Computed values

Compound  Space group  Case  Theory  Result  observed
Ba2LaAgHf4O12  Pm  temperature: 300  r²SCAN  largest eigenvalue of κ_lat (r2SCAN, phonon BTE, T = 300 K) 2.00 W/m·K; Tr(κL)/3 of the isotopically pure material at 300 K (BTE, r2SCAN functional) 1.83 W/m·K; four-phonon scattering rate of heat-carrying phonons normalized to their total rate at 300 K (Boltzmann equation, r2SCAN functional) 15.3 %; r2SCAN BTE mean free path Λ50 at 50% thermal conductivity accumulation at 300 K 2.2 nm; κ_lat along the a axis at 300 K from the phonon Boltzmann equation in r2SCAN 2.00 W/m·K; b-axis lattice thermal conductivity at 300 K from the Boltzmann transport equation with r2SCAN 1.63 W/m·K  -
NbFeSb half-Heusler  -  -  HSE  calculated lowest direct bandgap 2.12 eV  -
AlSiP3  Pnma  -  r²SCAN  bulk elastic modulus 92 GPa  -
RuOsB2  P-6m2  -  r²SCAN  1/α at 30.4 nm (TDDFT) 19.1 nm; 1/α at 58.4 nm (TDDFT) 4.6 nm; R(30.4 nm) from TDDFT 1.65 %; R(58.4 nm) from TDDFT 36.4 %  -
LiSr4B3P6  Im-3m  -  r²SCAN  ρ 2.74 g cm⁻³; decomposition energy ΔEd (compound minus competing phases) 175 meV per atom; atomization energy per atom 4.17 eV per atom  -
CsCuZnTiSe4  Ama2  -  HSEsol  ion-clamped dielectric constant 4.89; lowest optical phonon frequency at Γ 37 cm^-1; top of the phonon spectrum at Γ with the LO–TO correction applied 399 cm^-1  -
Ca2Hg2ZrTi3O12  P2_1/c  -  r²SCAN  net magnetic moment μ 0.00 μB/atom  -
Be2GeS4  P-42m  temperature: 300, grain: 20  HSE  largest principal value of the lattice thermal conductivity tensor at 300 K (HSE06, phonon BTE) 31.53 W/m·K; mean phonon thermal conductivity κph at 300 K for isotopically pure material (Boltzmann transport, HSE06) 29.93 W/m·K; four-phonon scattering fraction for heat-carrying phonons at 300 K (BTE, HSE06) 3.0 %; phonon mean free path at 50% cumulative lattice thermal conductivity at 300 K (BTE, HSE06) 115.1 nm; 300 K lattice thermal conductivity (LTC) along a from the Peierls–Boltzmann equation using HSE06 25.27 W/m·K; b-axis lattice thermal conductivity at 300 K (HSE06, phonon BTE) 25.27 W/m·K  -
AgGa2P5  I-42m  -  HSE06+D3  volume per atom 19.1 Å³ per atom  -
Li4MoO5  C2/c  -  r2SCAN+U  volume per atom 8.7 Å³ per atom  Li4MoO5 (P-1): volume = 8.91 Å³/atom (diffraction)
Hf2ZrTcO  P4/mmm  -  GGA-PBEsol  shear modulus 96 GPa; E-modulus 247 GPa  -
RuPdAs6  Pn-3  -  r2SCAN, quasi-harmonic to first order  average linear CTE at 300 K (r2SCAN) 7.5 ppm/°C; mean αL (r²SCAN, 300–1000 K) 8.0 ppm/°C; average Grüneisen parameter at 300 K (r2SCAN) 1.35; isochoric temperature derivative of pressure at 300 K from r2SCAN 2.65 MPa/K  -
(111) CoNi surface  I4_1/amd  -  r²SCAN  surface energy 2.55 J m-2  -
MoF4  I4/mmm  -  r2SCAN+U+rVV10  ρ 4.56 g cm⁻³; decomposition energy ΔEd (compound minus competing phases) 27 meV per atom  -
double perovskite La2MnTiO6  -  -  r2SCAN+U  ρ 6.19 g cm⁻³; decomposition energy ΔEd (compound minus competing phases) -24 meV per atom  -
Nb5C4N  C2/m  -  r²SCAN  net magnetic moment μ 0.00 μB/atom  -
CuAl4As3TeSe  Imm2  temperature: 300  r²SCAN  largest eigenvalue of κ_lat (r2SCAN, phonon BTE, T = 300 K) 14.73 W/m·K; Tr(κL)/3 of the isotopically pure material at 300 K (BTE, r2SCAN functional) 11.88 W/m·K; four-phonon scattering rate of heat-carrying phonons normalized to their total rate at 300 K (Boltzmann equation, r2SCAN functional) 15.5 %; r2SCAN BTE mean free path Λ50 at 50% thermal conductivity accumulation at 300 K 72.1 nm; κ_lat along the a axis at 300 K from the phonon Boltzmann equation in r2SCAN 14.42 W/m·K; b-axis lattice thermal conductivity at 300 K from the Boltzmann transport equation with r2SCAN 14.73 W/m·K  -
SbTeSe  C2/m  -  r2SCAN+rVV10  bulk elastic modulus 26 GPa  -
SnBiAsTe  R3m  -  r²SCAN  shear modulus 21 GPa; E-modulus 52 GPa  -
CsCu2Au3  P6/mmm  -  r²SCAN  shear modulus 19 GPa; E-modulus 53 GPa  -
Cu13Mg3Co4Pt3Rh3O26  R3  -  r2SCAN+U  formation energy -1.11 eV per atom  -
Mg3Ge3Se4S2  P-3m1  -  HSE06+D3  volume per atom 19.5 Å³ per atom  -
CsTi2SbO6  P6_3  -  r²SCAN  ρ 4.12 g cm⁻³; decomposition energy ΔEd (compound minus competing phases) 20 meV per atom; atomization energy per atom 5.60 eV per atom  -
Mg5Al6O14  C2/m  compare: mixture  GGA-PBEsol  volume calculated with the PBEsol functional 9.47 Å³ per atom; PBEsol formation energy -2.947 eV per atom  -